First-principles data

SrAl2O4 (P21)
functional: r²SCAN
volume: 13.7 Å³ per atom
expt.: volume 13.71 Å³/atom (diffraction)

Mo2GeSe6 (C2/m)
functional: LDA
remark: doubtful: it includes the strain energy of another functional's geometry
formation energy: -0.45 eV per atom

MgV2P2O10 (C2/m), +2% uniaxial strain along [010]
functional: r²SCAN
magnetic moment: 0.13 μB per atom

Nb5Mn (P4/mmm), uniaxially strained by +1% along [100]
functional: LDA
density of states within about 0.2 eV of the Fermi level: 0.969 states/eV per atom

Ga3AlP2As2 (Fmm2), biaxial ε_∥ = +0.5%, (100) plane
functional: HSE
calculated smallest direct gap: 2.094 eV
energy relative to the unstrained cell: 0.483 meV/atom
mean in-plane stress, positive in tension: 0.882 GPa

Bi2RuAlO6 (R-3)
functional: rSCAN
magnetic moment: 0.10 μB per atom

Zr2SnB (R-3m)
functional: MACE-MPA-0 (machine-learned potential)
volume: 19.2 Å³ per atom

NaLiAgF6 (P-31c)
functional: GGA-PBEsol
volume: 13.1 Å³ per atom

MnPdSeS3 (Cm), keeping the MnNiSeS3 lattice
functional: rev-vdW-DF2
density of states within about 0.2 eV of the Fermi level: 0.430 states/eV per atom
spin polarisation near the Fermi level: -29.37 %
largest spin moment on one atom: 2.467 μB

AgPd5Cd2 (I4/mmm)
functional: SevenNet-l3i5 (machine-learned potential)
formation energy: -0.27 eV per atom

BaBiTe2F (C2/m)
functional: r²SCAN+D3(BJ)
volume: 31.8 Å³ per atom

Pd2AuTl (Pm-3m)
functional: r²SCAN
volume: 17.4 Å³ per atom